First-principles data

Formula, Space group, System, Functional, Remark, Result, experiment
tetragonal SrAl2Te4, I422, -, DFT (PBEsol), without LO-TO splitting, highest zone-center phonon frequency 343 cm-1, -
MgSiN2, R3m, -, DFT (PBEsol), without LO-TO splitting, highest zone-center phonon frequency 1045 cm-1, "MgSiN2 (wurtzite-derived orthorhombic, Pna21): highest zone-centre phonon 1026 cm⁻¹ (powder, Raman)"
monoclinic Au3Al2GaS6, Cm, -, DFT (PBEsol), -, mean distance from the S site to its 4 nearest neighbours 2.431 Å, -
monoclinic Ga3Al3As2Sb4, Cm, under biaxial strain of -1.6% in the (100) plane, DFT (PBE), doubtful: the gap is so narrow that the bands may be inverted, mean electron effective mass 0.12 m_e, -
monoclinic ordered Ge0.5Si0.5O2, C2, -1.2% uniaxial deformation along [100], SevenNet-l3i5 (machine-learned potential), -, "energy relative to the unstrained cell 0.469 meV/atom; uniaxial stress, positive in tension -0.736 GPa", -
SnSiO4, Cmmm, -1% biaxial strain in the (001) plane, SCAN, -, theoretical smallest direct gap 3.131 eV, -
tetragonal ordered Ge0.2Si0.8C, I-4m2, "under biaxial strain of +2.4% in the (001) plane, other dimensions fixed", DFT-LDA, doubtful, hole mass (harmonic mean over directions) 0.561 m_e, -
tetragonal ordered In0.5Ga0.5Te, I4/mcm, "pressure: 4 GPa, input structure: P4/ncc", DFT (r2SCAN), -, enthalpy relative to the I222 structure -58.66 meV/atom, -
cubic MnCrGe2, Fm-3m, -, DFT (PBE), -, formation energy 0.12 eV/atom, -
tetragonal In2AlP3, I-4m2, lattice fixed to that of In2AlAs3, DFT (r2SCAN), -, bulk modulus 46 GPa, -
monoclinic NaLaZr2O6, Cm, -, DFT (PBE), -, theoretical smallest direct gap 3.581 eV, -
trigonal SnPb5Si2, P3m1, -, PW91, -, formation energy 0.30 eV/atom, -
trigonal InGa2As3, P3m1, under biaxial strain of +1.6% in the (10-10) plane, DFT (r2SCAN), doubtful: the gap is so narrow that the bands may be crossed or inverted, theoretical smallest direct gap 0.081 eV, -
trigonal AlSbO4, P3_121, -, DFT (PBEsol), -, density 3.838 g/cm³; mean distance to the nearest neighbour 1.781 Å; lattice constant a 5.192 Å; lattice constant c 11.83 Å; mean distance from the Sb site to its 4 nearest neighbours 1.883 Å, -
Cd2BiCl, R3m, -, r²SCAN+D4, doubtful: it includes the strain energy of another functional's geometry, formation energy -0.30 eV/atom, -
alpha-PbO, P4/nmm, -, rev-vdW-DF2, -, hole mass (harmonic mean over directions) 2.828 m_e, -
h-BN, P6_3/mmc, +1% uniaxial deformation along [11-20], GFN1-xTB (tight binding), -, lowest optical phonon at the zone centre (negative if imaginary) 18.42 cm⁻¹, -
cubic Au2Bi, Fd-3m, at 1.5 GPa, PET-OMAD-S (machine-learned potential), -, lowest optical phonon at the zone centre (negative if imaginary) 18.69 cm⁻¹, -
GeSi11, Pmm2, +3% uniaxial strain along [010], DFT (r2SCAN), without LO-TO splitting, highest zone-center phonon frequency 511 cm-1, -
monoclinic MnCoOS, Cm, -, MACE-MPA-0 (machine-learned potential), doubtful: it relaxed to a cell whose proportions differ from the given one's by over 8%, bulk modulus 88 GPa, -
monoclinic Ti7NiSi8, Cm, at 8 GPa, DFT (PBE), -, longest distance from Si to its first shell of neighbours 2.751 Å; change in volume -5.096 %, -
orthorhombic ThGa, Pnma, -, DFT (r2SCAN), -, longest distance from Th to its first shell of neighbours 3.294 Å, -
tetragonal Au4Al5Sn3, P-42m, -, DFT (PBE), -, density of states within about 0.4 eV of the Fermi level 0.314 states/eV per atom, -
tetragonal PtHg2, P4/mmm, +3% uniaxial deformation along [110], vdW-DF2, -, volume 25.5 Å³/atom, unstrained PtHg2 (P4/mmm): volume 21.33 Å³/atom (diffraction)